We ran r2SCAN+rVV10 on Sr2(CN2)Cl2 in C2/m, monoclinic and found that its total magnetic moment per atom is 0.00 Bohr magnetons per atom.

We ran r2SCAN meta-GGA on Sc4Ti3O12 in P-1 and found that its total magnetic moment per atom is 0.00 Bohr magnetons per atom.

When Zr3TiPb2N2 in P3m1, trigonal is calculated with r2SCAN meta-GGA, the total magnetic moment per atom is 0.00 Bohr magnetons per atom.

We ran r2SCAN meta-GGA on Pt6AlSn in P4/mmm and found that its total magnetic moment per atom is 0.00 Bohr magnetons per atom.

When Ca8Ti15SiO40 in Cm, monoclinic is calculated with r2SCANh, the total magnetic moment per atom is 0.00 Bohr magnetons per atom.

When MgZr3Zn4 in Im-3m is calculated with r2SCAN meta-GGA, the total magnetic moment per atom is 0.00 Bohr magnetons per atom.

When CaFe2O4 in Cmcm, orthorhombic is calculated with r2SCAN+U+rVV10, the total magnetic moment per atom is 0.00 Bohr magnetons per atom.

When YCuW2O8 in P2/c, monoclinic is calculated with HSEsol, the total magnetic moment per atom is 0.00 Bohr magnetons per atom.

When GeNbSe6 in P-1, triclinic is calculated with r2SCAN+rVV10, the total magnetic moment per atom is 0.00 Bohr magnetons per atom.

We ran HSE06 hybrid DFT on SrZrGe2O7 in P2_1/c, monoclinic and found that its total magnetic moment per atom is 0.00 Bohr magnetons per atom.

When Fe14CoGe in Cmmm is calculated with r2SCAN meta-GGA, the total magnetic moment per atom is 2.41 Bohr magnetons per atom.

We ran r2SCANh on Ag3BiSe4 in P2_1/c, monoclinic and found that its total magnetic moment per atom is 0.00 Bohr magnetons per atom.

We ran r2SCAN+rVV10 on Ti2Bi in I4/mmm, tetragonal and found that its total magnetic moment per atom is 0.30 Bohr magnetons per atom.

When CoNiSi in Pnma, orthorhombic is calculated with r2SCAN meta-GGA (remark: the magnetic order is undecided), the total magnetic moment per atom is 0.00 Bohr magnetons per atom.

In the lab, Mn2CoGe (F-43m) shows a saturation moment per atom of 0.7475 μB (polycrystal, 5 K, SQUID). When Mn2CoGe in Imm2, orthorhombic is calculated with r2SCAN meta-GGA, the total magnetic moment per atom is 0.00 Bohr magnetons per atom.

We ran r2SCAN meta-GGA on HfZr4N5 in I4/m, tetragonal and found that its total magnetic moment per atom is 0.00 Bohr magnetons per atom.

We ran HSE06 hybrid DFT on Ba2CaWO6 in I4/m, tetragonal and found that its total magnetic moment per atom is 0.00 Bohr magnetons per atom.

When Ce3Pd4Si4 in Immm is calculated with r2SCAN meta-GGA, the total magnetic moment per atom is 0.00 Bohr magnetons per atom.

We ran r2SCAN+rVV10 on Tl2PbHfSe4 in C2/c and found that its total magnetic moment per atom is 0.00 Bohr magnetons per atom.

When Hf7Ge(CN2)16 in C2 is calculated with r2SCANh, the total magnetic moment per atom is 0.00 Bohr magnetons per atom.

When Ag3Sn2Si3P6 in I-43m, cubic is calculated with r2SCAN meta-GGA, the total magnetic moment per atom is 0.00 Bohr magnetons per atom.

We ran r2SCAN meta-GGA on Nd2Ge2O7 in Fd-3m, cubic (remark: 4f moments left out) and found that its total magnetic moment per atom is 0.00 Bohr magnetons per atom.

We ran r2SCAN+rVV10 on InF in Pbcm, orthorhombic and found that its total magnetic moment per atom is 0.00 Bohr magnetons per atom.

When Sr2Ir3O8 in C2/m, monoclinic is calculated with r2SCAN meta-GGA, the total magnetic moment per atom is 0.00 Bohr magnetons per atom.

We ran HSEsol on K8Ag8Bi7AlCl40 in P-1, triclinic and found that its total magnetic moment per atom is 0.00 Bohr magnetons per atom.

When VCu3Si8P12 in P1 is calculated with r2SCAN meta-GGA, the total magnetic moment per atom is 0.00 Bohr magnetons per atom.

We ran r2SCAN meta-GGA on CrSi23O48 in P1, triclinic (remark: the magnetic order is undecided) and found that its total magnetic moment per atom is 0.03 Bohr magnetons per atom.

When CsCl-type TiZn is calculated with r2SCAN meta-GGA, the total magnetic moment per atom is 0.00 Bohr magnetons per atom.

When AlS in P6_3/mmc, hexagonal is calculated with r2SCAN+rVV10, the total magnetic moment per atom is 0.00 Bohr magnetons per atom.

We ran r2SCAN meta-GGA on Ti4ZnN2 in P6_3/mmc, hexagonal and found that its total magnetic moment per atom is 0.00 Bohr magnetons per atom.

When SrPb2Bi in P4/mmm, tetragonal is calculated with r2SCAN+rVV10, the total magnetic moment per atom is 0.00 Bohr magnetons per atom.

We ran r2SCAN meta-GGA on Pr3Ni in Pnma (remark: 4f moments left out) and found that its total magnetic moment per atom is 0.05 Bohr magnetons per atom.